CoPb4Sc2Zn4 [Pmm2, no. 25] by SevenNet-l3i5 (machine-learned potential) -> volume 21 Å³ per atom
FeMgO2 [C2/m, no. 12] by r2SCAN+rVV10 (remark: not the ground state) -> largest spin moment on one atom 3.617 μB
AlB2-type B2V by LDA -> volume 8 Å³ per atom [experimental value: volume = 7.93 Å³/atom (295 K, diffraction)]
O8Si3Ti [C2/m, no. 12] by PBE -> volume 9 Å³ per atom
cubic ZrO2 [Fm-3m], at 2.5 GPa by PBE -> mean electron effective mass 0.81 electron masses
Co3Mn2O8Ru [C2/m, no. 12] by r2SCAN -> largest spin moment on one atom 3.790 μB
MnNbGe2 [P21] by PET-OMat-S (machine-learned potential) -> shear modulus (Hill average) 60.78 GPa, Young's modulus (Hill average) 157.2 GPa
C5GeSi6 [P3m1, no. 156] by PET-OMAD-S (machine-learned potential) (remark: doubtful: it includes the strain energy of another functional's geometry) -> formation energy -0.1 eV per atom
AlInN4Sc2 [P2/m, no. 10], +1.5% strain applied along the [001] axis by MACE-MPA-0 (machine-learned potential) -> energy relative to the unstrained cell 2.505 meV/atom, uniaxial stress, positive in tension 4.800 GPa
AlLa2O6Sc [P4/mmm, no. 123] by r2SCAN -> mean electron effective mass 0.62 electron masses
ordered In0.5Al1.5O3 [Cm, no. 8] by PW91 -> mean electron effective mass 0.34 electron masses
As2CuI2Ir [P2_1/c, no. 14], at 8 gigapascals by PBE+D3(BJ) -> volume 20 Å³ per atom
Cs4InP4V [I222, no. 23] by PBE -> shear modulus (Hill average) 5.42 GPa, Young's modulus (Hill average) 14.68 GPa, Poisson's ratio (Hill average) 0.353, longitudinal speed of sound in a polycrystal 2.514 km/s, transverse speed of sound in a polycrystal 1.197 km/s
Ge2PdPt [Pmn2_1, no. 31], -1% strain applied along the [100] axis by SevenNet-0 (machine-learned potential) -> energy relative to the unstrained cell 0.200 meV/atom, uniaxial stress, positive in tension -0.386 GPa
CdSn5S6 [Pm] by r2SCAN+rVV10 -> calculated smallest direct gap 0.905 eV
ordered HgS0.25Se0.75 [Pm, no. 6] by SevenNet-0 (machine-learned potential) -> volume 30 Å³ per atom
MoO9Re2 [P4/mmm, no. 123], +1.5% biaxial strain parallel to (110) by LDA -> lattice constant a 3.760 Å, lattice constant c 11.44 Å, density 6.287 g/cm³, mean distance to the nearest neighbour 1.880 Å, shortest distance from Mo to its first shell of neighbours 1.880 Å, longest distance from Mo to its first shell of neighbours 1.941 Å
Cs2TlBiBr6 [Fm-3m], -2.4% biaxial strain in the (001) plane by r2SCAN+D3(BJ) -> hole mass (harmonic mean over directions) 0.166 m_e
stannite Cu2HgGeS4 [I-42m] by r2SCAN -> lowest optical phonon at the zone centre (negative if imaginary) 44.46 cm⁻¹
C14 Mn2Ti, uniaxial [1-100] strain of +3%, laterally clamped by rSCAN -> density of states within about 0.4 eV of the Fermi level 1.227 states/eV per atom
ordered WS1.5Te0.5 [P3m1, no. 156] by PET-OMat-S (machine-learned potential) (remark: doubtful: it includes the strain energy of another functional's geometry) -> formation energy -0.6 eV per atom
GeS2, sheet by SCAN -> ionization potential 6.0 eV
Ba2BiO6Sb [C2/m, no. 12] by PBE -> calculated band gap 1.7 eV
fcc Ir [Fm-3m, no. 225] by PBEsol -> elastic constant C44 285.0 GPa, Poisson's ratio (Hill average) 0.238, longitudinal speed of sound in a polycrystal 5.601 km/s, transverse speed of sound in a polycrystal 3.283 km/s, elastic Debye temperature 448.9 K [experimental value: C44 = 256 GPa (single crystal, 300 K), Poisson's ratio = 0.2495 (cubic, 298 K), longitudinal speed of sound = 5.32 km/s (polycrystal), transverse speed of sound = 3050 m/s, or 3.05 km/s (fcc), Debye temperature = 430 K (moderate-temperature value)]